Simulation summary

We ran B1WC on Pb2MoWO8 (space group #82) and found that its calculated minimum direct band gap is 4.309 eV.
When C3H5N3O4 (space group #9) (at 1.5 GPa) is calculated with HSE06+D3(BJ), the calculated minimum direct band gap is 5.183 eV.
When Mo2W2S5Te3 (space group #156) is calculated with HSE06+D3(BJ), the calculated minimum direct band gap is 1.131 eV and the hole effective mass mh* harmonically averaged over directions is 0.751 m₀.
We ran HSE03 on TaMnCoAl (space group F-43m) (+2.4% biaxial strain in the (110) plane, other dimensions held) and found that its calculated minimum direct band gap is 1.101 eV.
We ran GW (G0W0@r2SCAN) on ScB2N3 (space group P63/m) and found that its calculated minimum direct band gap is 3.242 eV.
Experiment gives N2 (Pa-3) an optical gap of 8.5 eV (film, 6 K, VUV absorption). When nitrogen (N) (space group #194) (+2% biaxial strain in the (0001) plane, other dimensions held) is calculated with TASK, the calculated minimum direct band gap is 8.551 eV.
We ran HSE06 hybrid DFT on AgCuHgGeTe4 (space group #82) (-0.8% uniaxial strain along [110]) and found that its calculated minimum direct band gap is 0.231 eV.
When C14H14N4O6 (space group #2) (at 3 GPa) is calculated with RS-DDH, the calculated minimum direct band gap is 4.807 eV.
We ran HSE06 hybrid DFT on Zn3CdHgSeTe4 (space group Pm) (-1.5% uniaxial strain along [010]) and found that its calculated minimum direct band gap is 0.763 eV.
When tetragonal potassium niobate (+1% biaxial strain in the (110) plane) is calculated with GLLB-SC, the calculated minimum direct band gap is 4.468 eV.
Measurements on HgS (hexagonal, P3121) find a band gap of 2.0 eV (300 K). We ran HSE06 hybrid DFT on wurtzite mercury sulfide and found that its calculated minimum direct band gap is 0.459 eV.
We ran evGW0@r2SCAN on germanium carbide (GeC) (space group #194) (-3.6% uniaxial strain along [0001], other dimensions held) and found that its calculated minimum direct band gap is 0.723 eV.
When Rb2CsNbO4 (space group I-42m) (+1.5% shear strain between [001] and [100]) is calculated with evGW0@r2SCAN, the calculated minimum direct band gap is 5.465 eV.
In experiments on unstrained Ba2WO5 (Pnma), the band gap is 3.9 eV (powder, UV-vis diffuse reflectance). When Ba2WO5 (space group #62) (+0.75% shear strain between [001] and [100]) is calculated with MS-B86bl, the calculated minimum direct band gap is 3.158 eV.
We ran rev-vdW-DF2 on InGa3S4 (space group #160) (at 2 GPa) and found that its calculated minimum direct band gap is 1.083 eV.
When BaZrHf2O7 (space group C2) is calculated with DSH, the calculated minimum direct band gap is 6.151 eV.
We ran HSE06+D3(BJ) on La2SnBr2 (space group P-3m1) and found that its calculated minimum direct band gap is 0.725 eV and its hole effective mass mh* harmonically averaged over directions is 0.531 m₀.
When 3R-Lu2CCl2 (at 2 GPa) is calculated with B1WC, the calculated minimum direct band gap is 1.938 eV.
When CH3SiNO (space group #62) is calculated with HSE06+D3(BJ), the calculated minimum direct band gap is 7.178 eV and the hole effective mass mh* harmonically averaged over directions is 2.480 m₀.
When Al2PAs (space group #160) (-2.4% biaxial strain in the (10-10) plane) is calculated with DFT (PBEsol), the calculated minimum direct band gap is 1.920 eV.
We ran HSE06 hybrid DFT on YAuSnS3 (space group #63) and found that its calculated minimum direct band gap is 1.489 eV and its hole effective mass mh* harmonically averaged over directions is 0.351 m₀.
We ran WC on Pt2ZrTeSe5 (space group #8) and found that its calculated minimum direct band gap is 0.269 eV.
We ran r2SCAN meta-GGA on CsCdCoH6 (space group #149) (at 12 GPa) and found that its calculated minimum direct band gap is 2.358 eV.
We ran DD-r2SCANH+SOC on C4H4I2ZnN2 (space group #15) (on the lattice of C4H4I2HgN2) and found that its calculated minimum direct band gap is 3.801 eV.